Computed values

## BC8 silicon, biaxial ε∥ = -1.5%, (001) plane
DFT-PBE results
lowest zone-center optical phonon frequency (negative if imaginary): 153.4 cm-1

## In2GaSb3 (Imm2)
PBEsol+D3 results
lowest zone-center optical phonon frequency (negative if imaginary): 37.89 cm-1

## Cd2CuGaS4 (I-42m, No. 121), biaxial ε∥ = -2.4%, (100) plane
DFT-PBE results
remark: without LO-TO splitting
highest Γ-point phonon frequency: 316 cm-1

## TiPtS2Se2 (C2/m)
optB88-vdW results
remark: doubtful: it includes the strain energy of another functional's geometry
formation energy per atom: -0.81 eV atom⁻¹

## Cd2HgS2Se (P3m1, No. 156)
Stillinger-Weber (force field) results
remark: without LO-TO splitting
highest Γ-point phonon frequency: 369 cm-1

## Co2Ti (Fd-3m, No. 227), in the unit cell of ZrCo2
DFT-PBEsol results
remark: without LO-TO splitting
highest Γ-point phonon frequency: 308 cm-1

## GeS, sheet, -0.75% uniaxial strain along a shortest lattice vector
HSE06@PBE results
electron affinity (EA): 3.07 eV

## Co2NiSi6 (I4/mmm)
DFT (r2SCAN) results
DOS within ~0.2 eV of EF: 0.223 states/eV per atom

## ordered In0.5GaAl0.5O3 (R3, No. 146)
MACE-MPA-0 (machine-learned potential) results
cell volume per atom: 10.3 Å^3/atom

## Bi4S3Te3 (C2/m)
rVV10 results
cell volume per atom: 32.3 Å^3/atom

## ordered Hf0.5Ti0.5O2 (Pmn21, No. 31), P = 4 GPa
DFT-PBE results
d_max from Ti to its first coordination shell: 2.018 angstrom
relative change in volume ΔV/V0: -1.832 %

## Ca2AlTaO6 (P4/mmm)
DFT-PBEsol results
remark: without LO-TO splitting
highest Γ-point phonon frequency: 820 cm-1

## B2C2HgLi (P-3m1, No. 164)
DFT-PBE results
DOS within ~0.2 eV of EF: 0.234 states/eV per atom

## LiMgSn (P63/mmc, No. 194)
PET-OMAD-S (machine-learned potential) results
lowest zone-center optical phonon frequency (negative if imaginary): 29.69 cm-1

## ordered In0.5Sc0.5N (P3m1, No. 156), biaxial ε∥ = +1%, (0001) plane
DFT-PBEsol results
orientationally averaged effective hole mass (harmonic average): 1.371 m_0
strain energy per atom: 1.727 meV atom⁻¹
average in-plane stress (tensile positive): 1.906 GPa

## CsCl-type thallium iodide (Pm-3m, No. 221)
DFT (LDA) results
cell volume per atom: 34.3 Å^3/atom
observed: volume 36.99 Å³/atom (diffraction)

## strontium stannate (SrSnO3) (Imma, No. 74), under uniaxial strain of +0.8% in the [100] direction
rigid-ion Morse (force field) results
strain energy per atom: 0.601 meV atom⁻¹
uniaxial stress σ (positive in tension): 1.795 GPa

## AgCu2Sn (R-3m)
DFT-PBEsol results
cell volume per atom: 15.5 Å^3/atom

## ordered Sn0.25Si0.25Ge0.5 (P3m1, No. 156), biaxial ε∥ = +1%, (0001) plane
GFN1-xTB (tight binding) results
lowest zone-center optical phonon frequency (negative if imaginary): 42.05 cm-1

## Cu6SbAsSe8 (Amm2), +0.75% biaxial strain in the (001) plane
DFT-PBEsol results
cell volume per atom: 21.7 Å^3/atom

## calcite-type cobalt carbonate, AFM, alternating (0001) planes
DFT-PBE results
net magnetic moment μ: 0.00 μB per atom

## AlGa2O6Sc (R3, No. 146)
SevenNet-0 (machine-learned potential) results
cell volume per atom: 10.2 Å^3/atom

## AgInSe (P4/mmm, No. 123)
SevenNet-l3i5 (machine-learned potential) results
c11: 44.11 GPa
c12: 39.48 GPa
c13: 3.94 GPa
c33: 31.49 GPa
c44: -3.66 GPa

## ordered Mg0.75Zn0.25O (Pmmm, No. 47), [001]–[100] shear strain: +3.38%
DFT-PBE results
electron effective mass m*: 0.30 m_0

## C2MoZr (P4/mmm, No. 123), biaxial ε∥ = -0.75%, (001) plane
DFT (r2SCAN) results
length of lattice vector a: 3.187 angstrom
c: 4.505 angstrom
ρ: 7.662 g cm⁻³
mean nearest-neighbor separation: 2.252 angstrom
smallest first-neighbour distance of carbon: 2.252 angstrom
d_max from C to its first coordination shell: 2.254 angstrom

## HfZrTaO6 (P3m1), +2.25% shear strain between [11-20] and [0001]
PET-MAD-S 1.6 (machine-learned potential) results
strain energy per atom: 3.192 meV atom⁻¹
shearing stress: 4.284 GPa

## ordered AlIn0.5Ga0.5O3 (P-6m2, No. 187), P = 6 GPa
HSE06@PBE results
calculated minimum direct band gap: 3.892 eV

## GeTi3 (Pm-3n, No. 223)
r2SCAN+rVV10 results
DOS within ~0.2 eV of EF: 1.437 states/eV per atom

## ordered PbHf0.5Ti0.5O3 (R3m, No. 160)
DFT-PBE results
lowest zone-center optical phonon frequency (negative if imaginary): -43.16 cm-1
average electronic part of the relative permittivity: 6.678

## AlBiGaSb (P3m1, No. 156), biaxial ε∥ = +1.5%, (0001) plane
PW91 results
cell volume per atom: 32.8 Å^3/atom

## AlAuO2 (P4/mmm, No. 123)
rVV10 results
cell volume per atom: 13.2 Å^3/atom

## Sr2IrO4 (I4/mmm)
DFT-PBEsol results
length of lattice vector a: 3.907 angstrom
c: 12.57 angstrom
ρ: 7.469 g cm⁻³
mean nearest-neighbor separation: 2.109 angstrom
observed: a = 3.89, c = 12.92 Å (K2MgF4 type)